| Crystal | Symmetry | Case | Theory | Volume [A^3/atom] | measured |
|---|---|---|---|---|---|
| pyrite-type GeN2 | - | - | PBEsol | 8.6 | - |
| InCu2Ta | Fm-3m | - | MACE-MPA-0 (machine-learned potential) | 15.3 | - |
| SrBa2O3 | Immm | -3% uniaxial strain parallel to [010] | PBEsol | 19.1 | - |
| RbKTe | F-43m | - | WC | 47.6 | - |
| α-quartz SiO2 | P3221 | - | PET-OMAD-S (machine-learned potential) | 12.9 | volume 12.54 Å³/atom (diffraction) |
| Ti3Sn2S5Se5 | P3m1 | at 8 GPa | rVV10 | 19.8 | - |
| HgRu3SiGe | I4/mmm | - | PET-OMat-S (machine-learned potential) | 14.7 | - |
| MgTiF6 | Fm-3m | - | PBEsol+U | 14.4 | - |
| Pt5S3Se5Te2 | P3m1 | - | BEEF-vdW | 23.4 | - |
| BaMgAl3 | I-4m2 | +2% uniaxial strain along [100] | LAK | 25.5 | - |
| Mg4BeSe3Te2 | Imm2 | - | LDA | 26.0 | - |
| ZnZr4Mg | P4/mmm | - | r2SCAN+SOC | 21.9 | - |